Simulation summary

Task: estimate the r2SCAN meta-GGA result for the point defect S_{O} (3-fold site) in strontium tin oxide (SrSnO3) in Imma (S doping level: 2.78%) (remark: doubtful: the cell isn't fully relaxed).
Answer: calculated largest gap near E_F 2.218 eV and calculated E_LUMO − E_HOMO 2.218 eV
Measurements on undoped SrSnO3 (orthorhombic, Pnma) find an optical gap of 3.88 eV (powder, UV-Vis reflectance).

Q: What does r2SCAN+D3(BJ)-ATM give for Au substituting for B in wurtzite BP in P63mc (1 in 36)?
A: The calculated largest gap near E_F is 0.422 eV and the calculated E_LUMO − E_HOMO is 0.000 eV.
Experimentally, undoped BP (adamantine, F-43m) has a band gap of 2.0 eV (300 K).

Task: estimate the rev-vdW-DF2 result for Si substituting for As (site 1 of 2) in Al8P3As2Sb3 in Cm (1 in 4).
Answer: calculated largest gap near E_F 0.623 eV and calculated E_LUMO − E_HOMO 0.000 eV

Task: estimate the HSE06 hybrid DFT result for the point defect P_{O} in dolomite-type CoCaC2O6 (site fraction 1/24).
Answer: calculated largest gap near E_F 2.035 eV, calculated E_LUMO − E_HOMO 2.035 eV, net magnetic moment of the simulation cell (spin only) 11 μ_B and maximum local spin moment 2.730 μ_B

Task: estimate the N12-SX result for PtSn4Se10 in P-3m1.
Answer: calculated largest gap near E_F 0.562 eV and calculated E_LUMO − E_HOMO 0.562 eV

Task: estimate the SOGGA result for the neutral point defect Al_{Ga} (site 2 of 3) in AlGa5P6 in P-4m2 (48-atom supercell).
Answer: calculated largest gap near E_F 1.385 eV and calculated E_LUMO − E_HOMO 1.385 eV

Q: What does HSE06+D3(BJ) give for ZrTi2SnS8 in P3m1?
A: The calculated largest gap near E_F is 1.153 eV and the calculated E_LUMO − E_HOMO is 1.153 eV.

Q: What does DD-r2SCANH give for the point defect Sb_{Bi} (site 2 of 2) in barium bismuth oxide (BaBiO3) in R3 (site fraction 1/8)?
A: The calculated largest gap near E_F is 3.489 eV and the calculated E_LUMO − E_HOMO is 3.489 eV.

Q: What does DFT (PBEsol) give for the neutral point defect V_{Cs} in Cs2AsBr5 in I4mm (32-atom supercell)?
A: The calculated largest gap near E_F is 2.501 eV and the calculated E_LUMO − E_HOMO is 0.000 eV.

Task: estimate the PBE0-1/3 result for I substituting for Te (site 3 of 3) in Cu2SiTe3 in Cc (1 in 18) (remark: doubtful: a hybrid seldom loses a moment, so this one has probably kept a false state from its start).
Answer: calculated largest gap near E_F 0.751 eV, calculated E_LUMO − E_HOMO 0.000 eV, net magnetic moment of the simulation cell (spin only) 0.000 μ_B and maximum local spin moment 0.000 μ_B

Task: estimate the HSE06 hybrid DFT result for the point defect P_{N} (site 2 of 5) in aluminium nitride (AlN) in R3m (site fraction 1/35).
Answer: calculated largest gap near E_F 4.298 eV and calculated E_LUMO − E_HOMO 4.298 eV
In the lab, undoped AlN (hexagonal) shows a band gap of 6.2 eV (300 K, direct).

Task: estimate the r2SCAN meta-GGA result for the point defect W_{Ge} (site 2 of 3) in triclinic CaGe2O5 (site fraction 1/12).
Answer: calculated largest gap near E_F 2.739 eV and calculated E_LUMO − E_HOMO 0.483 eV

Task: estimate the HSEsol result for the neutral point defect V_{Sb} (next to 4 Al) in Al4GaP2Sb3 in Imm2 (30-atom supercell).
Answer: calculated largest gap near E_F 0.460 eV, calculated E_LUMO − E_HOMO 0.403 eV, net magnetic moment of the simulation cell (spin only) 1 μ_B and maximum local spin moment 0.152 μ_B

Q: What does DFT-LDA give for the point defect Be_{Cu} (site 1 of 2) in kesterite-type CZGS (site fraction 1/8)?
A: The calculated largest gap near E_F is 0.447 eV and the calculated E_LUMO − E_HOMO is 0.000 eV.
As measured, undoped Cu2ZnGeS4 (I-4) has a band gap of 2.07 eV (300 K, optical transmission).

Q: What does r2SCAN0 give for a neutral I vacancy (next to 2 Ca and 1 Cd) in Ca2CdI6 in C2/m (27-atom cell) (remark: doubtful)?
A: The calculated largest gap near E_F is 1.839 eV.

Task: estimate the r2SCANh result for the neutral point defect Te_{Hg} in Zn2HgTe3 in Cm (30-atom supercell).
Answer: calculated largest gap near E_F 1.405 eV and calculated E_LUMO − E_HOMO 1.405 eV